Calculated properties

crystal, symmetry, system, lab value, functional, remark, result
Au3Ag5, "I-4m2, No. 119", -, -, r2SCAN meta-GGA, -, a-axis lattice constant 4.118 Å; lattice constant c 16.36 Å; density ρ 13.53 g cm⁻³; mean NN distance 2.896 Å; minimum distance between any two atoms 2.891 Å
PbCdBr2I2, "C2/m, No. 12", "two-dimensional structure, 2 layers", -, r2SCAN+D3(BJ), -, energy of cleavage 0.18 J/m²
NiPbF6, "R-3, No. 148", "(10-10) surface plane, 6.0 Å film", -, PBEsol+DMFT, -, largest long-lived d-shell local moment in the paramagnetic state 1.935 Bohr magnetons; maximum short-time (τ = 0) d-shell moment 1.953 Bohr magnetons
In2GaAlSe6, C2/c, "(001) surface, 10.5 Å film", -, TASK, -, VBM depth below vacuum 6.30 eV
Ba2MgAu4Si3, "P-4m2, No. 115", "As on the Si site (As_Si) (4-fold site), 1 in 12", -, r2SCAN+D3(BJ), -, substitution energy E_sub -0.63 eV
VIr3In2, "P4/mmm, No. 123", "(101) surface plane, 5.6 Å film", -, DFT (PBEsol), -, average DOS within approximately ±0.2 eV of the Fermi level 0.785 states/eV per atom
CoFePtNi, "P2/m, No. 10", -, "Fe0.25Co0.25Ni0.25Pt0.25 (alloy, Fm-3m): saturation moment per atom 1.456 μB (50 K, isothermal magnetization curve)", BEEF-vdW, -, magnetic moment 1.39 μ_B/atom
InTaO4, "C2/m, No. 12", -, -, SevenNet-l3i5 (machine-learned potential), -, E_f -2.33 eV per atom
SnGeSiO6, "P312, No. 149", -, -, HSE06 hybrid DFT, -, calculated largest gap near E_F 4.173 eV; calculated occupied-unoccupied gap 4.173 eV
Ni2Cu3Al4In, "Cm, No. 8", -, -, r2SCAN meta-GGA, -, average distance from Al to its 10 nearest neighbors 2.682 Å; average distance from In to its 10 nearest neighbors 2.711 Å
Hg3Zn5FeSe9, "Cm, No. 8", close pair, -, DFT (PBEsol), doubtful, energy of the pair relative to the two isolated defects 0.131 eV
ScCuIn, "P6_3/mmc, No. 194", -, -, PET-OMat-S (machine-learned potential), -, bulk modulus B_0 80 GPa
SnPtS2Te2, "P3m1, No. 156", "As on the S site (As_S) (site 1 of 2), 1 in 8", -, vdW-DF, doubtful: it includes the strain energy of another functional's geometry, substitution energy E_sub 1.19 eV
Sr2CuCrO3S, "P4/nmm, No. 129", -, -, sX-LDA, -, magnetic moment 0.38 μ_B/atom
La6Co2N, "C2/m, No. 12", "(010) surface plane, 3.8 Å film", -, HSE06 hybrid DFT, -, average DOS within approximately ±0.2 eV of the Fermi level 0.827 states/eV per atom
BaSnO3, "R-3, No. 148", -, -, rMS-RPBEl, doubtful: it includes the strain energy of another functional's geometry, E_f -2.01 eV per atom
GeTe, "P4/m, No. 83", "(100) surface plane, 11.1 Å film", "bulk GeTe (amorphous): optical gap 0.52 eV (298 K, photon energy where absorption coefficient is 100 cm-1)", HISS, -, calculated band gap 0.80 eV
CuCNS, P63mc, "Ta substituting for Cu, 1 in 8", -, PBEsol+SOC, -, total magnetic moment per cell 1.964 Bohr magnetons; maximum absolute local orbital moment 0.113 Bohr magnetons
FePt2Ni8, -, "(100) slab, about 12 Å thick (on the ordered crystal's own axes)", -, DFT (PBEsol), -, calculated band gap 0.00 eV
Ag2RhBr6, "P-31m, No. 162", "two-dimensional structure, 2 layers", -, mBEEF, -, work function 6.70 eV
Zr5S8, "R-3m, No. 166", -, -, r2SCAN meta-GGA, -, a-axis lattice constant 7.283 Å; lattice constant c 17.94 Å
InGa3P3As, Amm2, "neutral As vacancy, 32-atom cell", -, r2SCAN meta-GGA, -, total magnetic moment per cell 0.997 Bohr magnetons; maximum spin magnetic moment on a single atom 0.101 Bohr magnetons
MgSnZn2O4, "Cm, No. 8", "(010) surface plane, 8.4 Å film", -, DFT (PBEsol), -, EA 3.06 eV
Ba2SeTe, "P4/mmm, No. 123", "(110) surface plane, 13.5 Å film", -, HISS+SOC, -, EA 2.30 eV